{"formula": "paraelectric LiTaO₃", "xc": "SevenNet-0+D3(BJ) (machine-learned potential)", "volume [Å³/atom]": 10.7, "experimental value": "LiTaO3 (R3c): volume = 10.56 Å³/atom (diffraction)"}